Simulation summary

indium monotelluride (InTe) [P6_3/mmc, No. 194] | PET-OMat-S (machine-learned potential) | volume per atom 32 A^3/atom [measured: InTe (Fm-3m): volume 29.22 Å³/atom (diffraction)]
HfVO4 [P4/mmm] | HSE06 hybrid DFT | net spin moment 0.2 μ_B/atom
RbBiRu2O6 [P4/mmm, No. 123] | r2SCAN meta-GGA | calculated density 8.019 g cm⁻³ | mean nearest-neighbor separation 2.109 Å | a 4.032 Å | unit-cell parameter c 7.547 Å | avg. NN distance at the Rb site (12 neighbors) 2.925 Å
WRuSi [F-43m] | r²SCAN+rVV10 (remark: doubtful) | DOS within ~0.2 eV of E_F 0.056 states/eV per atom